{"formula": "B2 N1 P1", "sg": "#156", "xc": "mBJ", "computed minimum direct energy gap [eV]": 1.783}
{"formula": "O1 Sr1 Te1 Zn1", "sg": "#186", "xc": "r2SCAN meta-GGA", "remark": "without LO-TO splitting", "highest phonon wavenumber at q = 0 (without LO–TO splitting) [cm-1]": 585}
{"formula": "Ba2CoSn", "sg": "R3m", "xc": "DFT-LDA", "average DOS within approximately ±0.2 eV of the Fermi level [states/eV per atom]": 1.290, "average electron speed at the Fermi level [10⁵ m/s]": 1.837, "highest spin moment of any atom [μ_B]": 0.000}
{"formula": "Au1 Cs3 I2", "sg": "#139", "xc": "DFT-LDA", "formation energy [eV/atom]": -1.23}
{"formula": "Cu1 La1 Te1", "sg": "#187", "xc": "r2SCAN meta-GGA", "bulk resistivity × MFP, c direction [10⁻¹⁶ Ω m²]": 81.46}
{"formula": "Al1 Ga1 In2 P2 Sb2", "sg": "#1", "xc": "HISS+SOC", "computed energy band gap [eV]": 1.58}
{"formula": "Rh2 Ta1", "sg": "#65", "case": "-0.8% biaxial strain in the (001) plane", "xc": "DFT (PBEsol)", "average DOS within approximately ±0.2 eV of the Fermi level [states/eV per atom]": 0.505, "elastic strain energy [meV atom⁻¹]": 2.437, "half-trace of the in-plane stress tensor (compression negative) [GPa]": -3.347}
{"formula": "Hf1 S3 Se3 Sn2", "sg": "#156", "xc": "B1WC", "computed energy band gap [eV]": 1.39}
{"formula": "Ca1 O8 Zn7", "sg": "#156", "xc": "r2SCAN meta-GGA", "min. optical phonon freq. at Γ (imag. as negative) [cm-1]": 84.03, "average high-frequency dielectric constant": 4.152, "zero-frequency electronic refractive index (directional average)": 2.038}
{"formula": "B2 Ga1 N2 P1", "sg": "#119", "case": "+2.4% biaxial strain in the (001) plane", "xc": "PBEsol+D3", "computed minimum direct energy gap [eV]": 0.832}
{"formula": "As1 Cd1 Mn2 N1", "sg": "#63", "xc": "r2SCAN meta-GGA", "remark": "doubtful: it relaxed to a cell whose proportions differ from the given one's by over 8%; without LO-TO splitting", "highest phonon wavenumber at q = 0 (without LO–TO splitting) [cm-1]": 688}
{"formula": "Co1 Mn1 Ni2 Te8", "sg": "#12", "xc": "PBEsol+SOC", "remark": "not the ground state", "average DOS within approximately ±0.4 eV of the Fermi level [states/eV per atom]": 0.583, "highest spin moment of any atom [μ_B]": 2.941, "magnitude of the largest atomic orbital magnetic moment [μ_B]": 0.064}
{"formula": "rock-salt SnSe", "sg": "Fm-3m", "observed": "volume = 27.27 Å³/atom (diffraction)", "xc": "r2SCAN meta-GGA", "mean atomic volume [Å^3/atom]": 27.3}
{"formula": "Ga1 Hf1 Sc1 Zn1", "sg": "#119", "case": "on the lattice of HfTiZnGa", "xc": "DFT-LDA", "average DOS within approximately ±0.2 eV of the Fermi level [states/eV per atom]": 0.714, "average electron speed at the Fermi level [10⁵ m/s]": 3.783}
{"formula": "CsMgCuSe2", "sg": "Cmme", "xc": "r2SCAN meta-GGA", "mean atomic volume [Å^3/atom]": 29.0}
{"formula": "Ir1 Nb6 Sn1", "sg": "#200", "xc": "DFT-LDA", "B0 [GPa]": 214}
{"formula": "Co1 Lu1 O1 P1", "sg": "#129", "case": "+0.75% biaxial strain in the (001) plane", "xc": "r2SCAN meta-GGA", "εzz (z normal to the (001) plane) [%]": -0.723}
{"formula": "Al2 Ca1 O4", "sg": "#11", "case": "-2.4% uniaxial strain along [100]", "observed": "Al2 Ca1 O4 (P21/m): a = 5.556, b = 3.763, c = 7.056 Å (on the paper's own axes); unstrained Al2 Ca1 O4 (P21/c): density = 2945 kg/m³ (X-ray)", "xc": "r2SCAN meta-GGA", "unit-cell edge length a [Å]": 5.426, "unit-cell edge length b [Å]": 3.790, "cell parameter along the c axis [Å]": 7.050, "density ρ [g/cc]": 3.689, "mean NN distance [Å]": 1.928, "minimum distance from O to its nearest neighbors [Å]": 1.857}
{"formula": "C1 Si6 Sn1", "sg": "#111", "case": "+2.4% biaxial strain in the (001) plane, other dimensions held", "xc": "r2SCAN meta-GGA", "mean NN distance [Å]": 2.202, "minimum distance from Sn to its nearest neighbors [Å]": 2.532, "maximum distance from Sn to its first-shell neighbors [Å]": 2.532}
{"formula": "Ge1 S2", "sg": "#140", "observed": "Ge1 S2 (phase not stated): density = 3.01 g/cm³", "xc": "r2SCAN meta-GGA", "density ρ [g/cc]": 3.904, "mean NN distance [Å]": 2.334, "unit-cell edge length a [Å]": 5.837, "cell parameter along the c axis [Å]": 6.829, "average Ge-site bond length (8 nearest neighbors) [Å]": 2.870}
{"formula": "Hg3 Mg2 O1 Te4", "sg": "#160", "xc": "r2SCAN meta-GGA", "min. optical phonon freq. at Γ (imag. as negative) [cm-1]": -147.8}
{"formula": "Y2IrSi", "sg": "Amm2", "case": "-1% uniaxial strain along [001]", "xc": "r2SCAN+SOC", "average DOS within approximately ±0.2 eV of the Fermi level [states/eV per atom]": 0.632, "average electron speed at the Fermi level [10⁵ m/s]": 3.189, "elastic strain energy [meV atom⁻¹]": 0.395, "uniaxial normal stress (compression negative) [GPa]": -0.698}
{"formula": "Ca2 Cu2 Ge1 Si1", "sg": "#187", "xc": "SevenNet-0 (machine-learned potential)", "min. optical phonon freq. at Γ (imag. as negative) [cm-1]": 72.51}
{"formula": "NbWB", "sg": "Cmcm", "xc": "r2SCAN meta-GGA", "formation energy [eV/atom]": -0.56}